Calculated properties

When ordered InAs0.25P0.75 in P63mc, #186 is calculated with HSE, the computed band gap is 1.21 eV. We ran HSE on PbSnIr2O6 in P63/m and found that its computed band gap is 2.58 eV. When Ba4YBi2TaO12 in P2/m is calculated with HSE, the computed band gap is 1.73 eV. When delafossite ScCuO2 in R-3m, #166 is calculated with DD-r2SCANH with spin-orbit coupling, the computed band gap is 3.93 eV. As measured, it has an optical gap of 3.88 eV (3-layer polytype, powder, UV-vis absorption spectra).